Simulation summary

ordered In0.5Ga1.5Se2Te [Cm], neutral Te vacancy (V_Te) (next to 1 Ga and 2 In), supercell size: 30 atoms by HSE06 hybrid DFT → computed width of the largest electronic gap close to EF 1.495 eV, computed HOMO-LUMO energy gap ΔEHL 1.495 eV
2H-NbSe2, substitutional Cr on the Nb site (Cr_Nb), 1 of 8 replaced by HSEsol (remark: doubtful: the cells may be in different spin or electronic states, so their differences needn't come from the stated change) → total spin magnetic moment of the cell 0.991 Bohr magnetons
Ga2Te5 [I4/m], substitutional Ge on the Te site (Ge_Te) (4-fold site), 1 of 20 replaced by DFT-LDA → computed width of the largest electronic gap close to EF 0.735 eV, computed HOMO-LUMO energy gap ΔEHL 0.735 eV [expt.: Ga2Te5 (I4/m): smallest direct gap 1.36 eV (film, optical absorption corrected for scattering)]
LiMoS2 [P-1], substitutional Se on the S site (Se_S) (site 3 of 4), 1 of 24 replaced by GGA-PBEsol → computed width of the largest electronic gap close to EF 0.975 eV, computed HOMO-LUMO energy gap ΔEHL 0.975 eV